DFT results

Formula  Space group  Case  Functional  Remark  Result  observed
MgCdHg3ZnTe6  P1  +3.6% uniaxial strain along [010]  DFT-r2SCAN  -  strain-induced change in total energy 5.534 meV atom⁻¹; uniaxial normal stress (compression negative) 1.508 GPa  -
Pb2ZrRuO6  R3m  -  LAK  -  density of electronic states g(E) within roughly 0.2 eV on either side of the Fermi level 0.249 states/eV per atom; spin polarisation near the Fermi level -100 %; maximum spin magnetic moment on a single atom 1.511 μ_B  -
WSSe  -  sheet  vdW-DF-C09  -  electron affinity 3.67 eV  -
In3Ga3S2Se4  Cm  -  SevenNet-0+D3(BJ) (machine-learned potential)  -  volume 26.1 Å3/atom  -
MnP  Pnma  -  AM05  doubtful: the cells may be in different spin or electronic states, so their differences needn't come from the stated change  density of electronic states g(E) within roughly 0.2 eV on either side of the Fermi level 1.044 states/eV per atom  -
W3Re  Immm  -  PET-OMat-S (machine-learned potential)  -  Hill shear modulus 142.9 GPa; Hill Young's modulus EH 370.3 GPa; νH 0.296; polycrystalline P-wave velocity 5.059 km s⁻¹; S-wave velocity of the polycrystalline material 2.723 km s⁻¹; ΘD (elastic) 360.0 K  W0.75Re0.25 (alloy, A2 (bcc), Im-3m): Debye temperature 351 K (calorimetric, low-temperature limit)
GaYO3  P3m1  -  DFT-PBEsol  -  static dielectric constant κ 15.2  -
Co2P  Fm-3m  -  PET-OMat-S (machine-learned potential)  -  minimum optical phonon frequency ω_min at the Γ point (imaginary modes negative) 291.7 1/cm  -
β-GaSe  P63/mmc  +1.6% equibiaxial strain in (0001)  PET-OMat-S+D3(BJ) (machine-learned potential)  -  volume 25.2 Å3/atom  unstrained GaSe (P63/mmc): volume 24.13 Å³/atom (diffraction)
FeCo2Ni4Ag  Pmm2  -  vdW-DF2  -  density of electronic states g(E) within roughly 0.2 eV on either side of the Fermi level 0.881 states/eV per atom; spin polarisation near the Fermi level -67.42 %; maximum spin magnetic moment on a single atom 2.626 μ_B  -
AgCu2Sn  P-6m2  (0001)-plane biaxial strain: +1.6%, cell clamped out of plane  DFT-PBEsol  -  calculated bandgap energy 0.00 eV  -
Ge3Si  P-6m2  +3% uniaxial strain along [0001]  DFT-r2SCAN  -  mean lateral strain ε_lat -0.352 %  -